First-principles data

powellite (MoCaO4), -1.5% biaxial strain parallel to (001), zero out-of-plane strain; HSE06@PBE; calculated smallest direct gap: 5.260 eV [experimental value: unstrained MoCaO4 (tetragonal scheelite, I41/a): band gap 4.5 eV (single crystal, optical absorption)]
Pb3SSeTe (I4mm); DFT-PBE; mean electron mass: 1.12 electron masses
Hf2CuAl3 (Cm), -2% biaxial strain in the (001) plane; DFT-PBEsol; longest distance from Al to its first shell of neighbours: 2.960 Å; strain normal to the (001) plane: 1.486 %
InAuBaAs2 (P3m1), +1.5% [0001] uniaxial strain; optB88-vdW; energy relative to the unstrained cell: 1.180 meV/atom; uniaxial stress, positive in tension: 0.869 GPa
In4Au3 (I4/mmm); PET-OMat-S (machine-learned potential); energy of formation: -0.1 eV per atom
ordered MoS0.5Se1.5 (P3m1); PBE+D3(BJ); volume: 19 Å³ per atom
HfZr3Se8 (P-43m), at 2 GPa; DFT-PBEsol; calculated smallest direct gap: 0.400 eV
ordered CuIn0.5Ga0.5O2 (C2/m); DFT-PBE; calculated smallest direct gap: 0.364 eV
NdNaO2 (I41/amd); HSEsol (remark: not the ground state); net moment: 0.8 μB per atom
MoMnBa2Se6 (I4/m); PET-OMat-S (machine-learned potential) (remark: not the ground state); shear modulus (Hill average): 16.67 GPa; Young's modulus (Hill average): 44.42 GPa; elastic constant C11: 99.73 GPa; elastic constant C12: 23.64 GPa; elastic constant C13: 29.46 GPa; elastic constant C33: 50.39 GPa
anatase (TiO2), (100) in-plane biaxial strain of +3%; DFT (r2SCAN); volume: 12 Å³ per atom [experimental value: unstrained TiO2 (I41/amd): volume 12.01 Å³/atom (diffraction)]
Ti3CaSr2O9 (Cmmm), +1% [010] uniaxial strain; DFT (LDA); calculated smallest direct gap: 2.161 eV
WMg (Cmmm), (010) in-plane biaxial strain of -3%; DFT-PBE; volume: 16 Å³ per atom [experimental value: unstrained WMg (P2/c): volume 32.58 Å³/atom (diffraction)]
willemite-II Si3N4 (I-43d), (111) in-plane biaxial strain of -1.5%; DFT-PBE; energy relative to the unstrained cell: 8.342 meV/atom; mean in-plane stress, positive in tension: -9.270 GPa
Si7C (P-43m); GFN1-xTB (tight binding); volume: 19 Å³ per atom
Pd, (001) in-plane biaxial strain of -2%; MACE-MPA-0 (machine-learned potential); energy relative to the unstrained cell: 5.096 meV/atom; mean in-plane stress, positive in tension: -2.812 GPa